Calculated properties

- LiZrPdAl [F-43m]: HSE06 theoretical bandgap energy 1.1 eV
- rhombohedral In<sub>5</sub>NP<sub>2</sub>As<sub>2</sub> [R3m], under biaxial strain of -2.4% in the (0001) plane: r²SCAN volume 24 Å^3/atom
- monoclinic Sc<sub>6</sub>AsP<sub>2</sub>S<sub>3</sub> [C2/m]: r²SCAN volume 19 Å^3/atom
- tetragonal GeP [I4mm]: HSE06 density of electronic states g(E) within roughly 0.2 eV on either side of the Fermi level 0.174 states/eV per atom, avg. Fermi velocity v<sub>F</sub> 17.37 10⁵ m/s
- monoclinic SbSBr [C2/m], at a pressure of 4 GPa: rVV10 (remark: without LO-TO splitting) ω<sub>max</sub>(Γ) 305 1/cm
- SnGeSi [P3m1], +1% biaxial strain in the (0001) plane: GFN1-xTB (tight binding) lowest q = 0 optical phonon frequency ν<sub>opt</sub> (minus sign if imaginary) 31.16 1/cm
- Si2CSn [Fmm2], -1.5% biaxial strain in the (010) plane: r²SCAN lattice constant a 3.622 Å, b 9.034 Å, unit-cell parameter c 8.933 Å, ρ<sub>calc</sub> 4.247 g/cm3, mean nearest-neighbour (NN) spacing 1.983 Å, smallest first-neighbour distance of tin 2.196 Å
- orthorhombic Zn<sub>7</sub>S<sub>3</sub>Te<sub>4</sub> [Imm2], +4.5% [001]/[100] shear strain: PBEsol (remark: without LO-TO splitting) ω<sub>max</sub>(Γ) 322 1/cm
- monoclinic LuGaNb<sub>2</sub>O<sub>8</sub> [Cm]: r²SCAN+D3(BJ)-ATM theoretical bandgap energy 3.8 eV
- monoclinic RhAlI<sub>6</sub> [C2]: SevenNet-0+D3(BJ) (machine-learned potential) E<sub>f</sub> -0.8 eV/atom
- BaV2PdO8 [P-3]: TASK theoretical bandgap energy 2.2 eV
- tetragonal Cs<sub>2</sub>SnCl<sub>2</sub>I<sub>2</sub> [I4/mmm], (100) biaxial strain, ε<sub>∥</sub> = +1.6%, ε<sub>⊥</sub> = 0: LDA theoretical bandgap energy 1.2 eV; vs measured: unstrained Cs2SnCl2I2 (I4/mmm): optical gap = 2.62 eV
- GaAl5N5P [P3m1], +3% biaxial strain in the (0001) plane: WC density of electronic states g(E) within roughly 0.4 eV on either side of the Fermi level 0.047 states/eV per atom
- TaAs2 [P4/nmm]: PBEsol E<sub>f</sub> -0.3 eV/atom
- trigonal Mg<sub>2</sub>Cd<sub>4</sub>SeTe<sub>5</sub> [P3m1]: LDA E<sub>f</sub> -0.5 eV/atom
- chalcopyrite BeSiN<sub>2</sub> [I-42d], under biaxial strain of -1.5% in the (100) plane: r²SCAN volume 8 Å^3/atom; vs measured: unstrained BeSiN2 (Pna21): volume = 8.36 Å³/atom (diffraction)